DFT (r2SCAN) run on CuPdF₆ [P1̄] finished: largest atomic moment = 0.80 μB, magnetisation = 0.12 T
DFT (PBE) run on Mg₂Co₃Si [R3̄m] finished: largest atomic moment = 0.98 μB, magnetisation = 0.40 T, size of the spin polarisation at Fermi level = 63 %, lead of parallel spins over the best other order = 4 meV per magnetic atom
r2SCAN+rVV10 run on OsOF3 [I4/m] finished: largest atomic moment = 0.87 μB, magnetisation = 0.00 T, lead of parallel spins over the best other order = -43.9 meV per magnetic atom
DFT (r2SCAN) run on CrRh [Pmma] finished: largest atomic moment = 2.76 μB, magnetisation = 0.00 T, size of the spin polarisation at Fermi level = 0.0 %, lead of parallel spins over the best other order = -463 meV per magnetic atom
DFT (r2SCAN) run on NiMnSe₂ [P3̄m1] finished: largest atomic moment = 4.23 μB, magnetisation = 0.49 T, lead of parallel spins over the best other order = 108.6 meV per magnetic atom
r2SCAN+rVV10 run on Mn₂PtGa₂ [R3̄m] finished: largest atomic moment = 3.77 μB, magnetisation = 0.00 T, size of the spin polarisation at Fermi level = 0.0 %, lead of parallel spins over the best other order = -133 meV per magnetic atom
DFT (r2SCAN) run on EuScAl₂O₆ [Pmc2₁] finished: largest atomic moment = 5.93 μB, magnetisation = 0.71 T, lead of parallel spins over the best other order = 0.0 meV per magnetic atom
r2SCAN+rVV10 run on FeSi₂ [P4/mmm] finished: largest atomic moment = 0.18 μB, magnetisation = 0.05 T, size of the spin polarisation at Fermi level = 73 %, lead of parallel spins over the best other order = 0.1 meV per magnetic atom
DFT (r2SCAN) run on Gd2AuON [P3m1] finished: largest atomic moment = 6.86 μB, magnetisation = 0.00 T, lead of parallel spins over the best other order = -4.1 meV per magnetic atom
r2SCAN+U+rVV10 run on RuMoCl₆ [R32] finished: largest atomic moment = 2.13 μB, magnetisation = 0.13 T, size of the spin polarisation at Fermi level = 100 %, lead of parallel spins over the best other order = 4 meV per magnetic atom
DFT (r2SCAN) run on Mn₂Ni₂Al [I4/mmm] finished: largest atomic moment = 3.59 μB, magnetisation = 0.00 T, size of the spin polarisation at Fermi level = 0.0 %, lead of parallel spins over the best other order = -130.5 meV per magnetic atom
r2SCAN+rVV10 run on Mn(OH)₃ [P1] finished: largest atomic moment = 3.23 μB, magnetisation = 0.00 T, lead of parallel spins over the best other order = -27 meV per magnetic atom
DFT (PBE) run on FeCoSi [P3̄m1] finished: largest atomic moment = 2.70 μB, magnetisation = 1.03 T, size of the spin polarisation at Fermi level = 13 %, lead of parallel spins over the best other order = 31 meV per magnetic atom
r2SCAN+U run on NaMnO₂ [I4₁/amd] finished: largest atomic moment = 3.34 μB, magnetisation = 0.00 T, size of the spin polarisation at Fermi level = 0.0 %, lead of parallel spins over the best other order = -17 meV per magnetic atom; vs expt.: NaMnO2 (C2/m): ordered moment = 2.92 μB (for Mn, neutron powder diffraction)
DFT (PBE) run on CeTa₂O₆ [P1̄] finished: largest atomic moment = 0.93 μB, magnetisation = 0.09 T, lead of parallel spins over the best other order = 0.0 meV per magnetic atom
DFT (r2SCAN) run on Li₂FeGaO₄ [Pmn2₁] finished: largest atomic moment = 3.70 μB, magnetisation = 0.00 T, lead of parallel spins over the best other order = -5.5 meV per magnetic atom
DFT (r2SCAN) run on KCuFe₂Se₄ [P2/c] finished: largest atomic moment = 3.30 μB, magnetisation = 0.00 T, lead of parallel spins over the best other order = -377.2 meV per magnetic atom
r2SCAN+rVV10 run on TiFeAs [P4/nmm] finished: largest atomic moment = 2.61 μB, magnetisation = 0.00 T, size of the spin polarisation at Fermi level = 0.0 %, lead of parallel spins over the best other order = -34 meV per magnetic atom
r2SCAN+U+rVV10 run on KMn2Cl6 [I-42m] finished: largest atomic moment = 4.23 μB, magnetisation = 0.47 T, size of the spin polarisation at Fermi level = 100 %, lead of parallel spins over the best other order = 48 meV per magnetic atom
r2SCAN+U+rVV10 run on MnThI₆ [R3] finished: largest atomic moment = 4.63 μB, magnetisation = 0.00 T, lead of parallel spins over the best other order = -1 meV per magnetic atom
DFT (r2SCAN) run on Li₅CoN₂ [Pmmm] finished: largest atomic moment = 1.50 μB, magnetisation = 0.00 T, lead of parallel spins over the best other order = -251.2 meV per magnetic atom
r2SCAN+rVV10 run on Mn₂PN₃ [P3₁] finished: largest atomic moment = 3.98 μB, magnetisation = 1.72 T
DFT (r2SCAN) run on CrPd₇Si [P4/nmm] finished: largest atomic moment = 3.42 μB, magnetisation = 0.00 T, size of the spin polarisation at Fermi level = 0.0 %, lead of parallel spins over the best other order = -402 meV per magnetic atom
DFT (r2SCAN) run on K₂NaMoF₆ [Fm3̄m] finished: largest atomic moment = 1.69 μB, magnetisation = 0.00 T, lead of parallel spins over the best other order = -1 meV per magnetic atom